- rock-salt RbF [Fm-3m, No. 225], geometry optimized with r2SCAN: G0W0@r²SCAN computed least direct gap 9.79 eV [experimental value: band gap = 10.3 eV (rock salt, mostly low-temperature values)]
- rock-salt CaTe: rVV10 elastic constant C33 86.8 GPa, elastic constant C44 18.9 GPa, elastic constant C66 18.9 GPa
- monoclinic Cu2GeS3 [Cc]: r²SCAN lattice constant b 11.213 Å, lattice constant c 6.442 Å, cell angle β 108.99 degrees [experimental value: a = 6.449, b = 11.319, c = 6.428 Å (on the paper's own axes)]
- spinel Ga2ZnO4: PBE+D3 highest phonon at Γ with LO-TO splitting 677 cm⁻¹
- ZnEu2Ge2OS6 [P-421m, No. 113]: optB88-vdW volume 22.5 Å³ per atom
- chalcopyrite ZnGeP2: AM05 volume 19.8 Å³ per atom [experimental value: volume = 20.05 Å³/atom (diffraction)]
- BaFeSi4O10 [P4/ncc]: PBE0 isotropic shear modulus 29.8 GPa, isotropic Young's modulus 80.3 GPa, isotropic Poisson's ratio 0.348, elastic constant C11 175 GPa, elastic constant C12 87.4 GPa, elastic constant C13 56.4 GPa
- blue gold (In2Au): revPBE+D3 lattice constant a 6.552 Å [experimental value: a = 6.515 Å (fluorite type)]
- LuNiSi3 [Cmmm]: optB86b-vdW volume 15.7 Å³ per atom
- Cd2Re2O7 [Fd-3m]: B3LYP (remark: in its own antiferromagnetic order) net magnetic moment 0.00 μB per atom
- MnPSe3 [R-3, No. 148]: HSE06+D3 (remark: D3 may have made this false) volume 22.2 Å³ per atom
- spinel Mn2ZnO4: rVV10 (remark: in its own antiferromagnetic order) net magnetic moment 0.00 μB per atom
- Ta4AlC3 (tantalum aluminum carbide) [P63/mmc, No. 194]: SCAN elastic constant C33 386 GPa, elastic constant C44 181 GPa, elastic constant C66 152 GPa
- MgBa3Sb2O9 [P63/mmc, No. 194]: r²SCAN+rVV10 formation energy -2.61 eV per atom
- Yb2Ni12P7 [P-6]: HSEsol volume 11.7 Å³ per atom [experimental value: volume = 12.36 Å³/atom (diffraction)]
- rock-salt PbTe [Fm-3m, No. 225]: revTPSS isotropic shear modulus 25.0 GPa, isotropic Young's modulus 62.4 GPa, isotropic Poisson's ratio 0.248, elastic constant C11 118 GPa, elastic constant C12 3.1 GPa, elastic constant C13 3.1 GPa [experimental value: shear modulus = 22 GPa (cubic, polycrystal, 293 K, isotropic average from single-crystal data), Young's modulus = 54.1 GPa (300 K, from measured sound speeds, ultrasonic pulse-echo), Poisson's ratio = 0.28 (300 K, from measured sound speeds, ultrasonic pulse-echo), C11 = 108 GPa (NaCl structure, single crystal, 298 K, ultrasonic), C12 = 7.64 GPa (altaite, 298 K)]
- Cr5Ge3 (chromium germanide) [I4/mcm, No. 140]: PBE0 spin moment of Cr 3.57 μB
- CeRhIn5 intermetallic [P4/mmm, No. 123]: MS2 lattice constant a 4.646 Å, lattice constant c 7.475 Å [experimental value: a = 4.638, c = 7.521 Å (tetragonal HoCoGa5-type, single crystal, 1.9 K, single-crystal neutron diffraction)]
- RbH3Se2O6 [P212121, No. 19], geometry optimized with r2SCAN: G0W0@PBE computed band gap 6.86 eV [experimental value: optical gap = 4.84 eV (single crystal, 293 K, optical absorption edge)]
- CsTa3O12Se2 [P-3m1, No. 164]: GGA-PBE formation energy -2.15 eV per atom
- Ba2HgS5 [Pnma], on the r2SCAN+rVV10 structure: PBE0 computed band gap 3.39 eV
- monoclinic Ni3Ta: rVV10 net magnetic moment 0.00 μB per atom
- alpha-SnSe [Pnma, No. 62]: GGA-PBE lattice constant a 11.790 Å, lattice constant b 4.206 Å, lattice constant c 4.568 Å [experimental value: a = 11.515, b = 4.159, c = 4.451 Å (on the paper's own axes)]
- Al2W3O12 [Pbcn]: BLYP elastic constant C33 138 GPa, elastic constant C44 47.1 GPa, elastic constant C66 37.1 GPa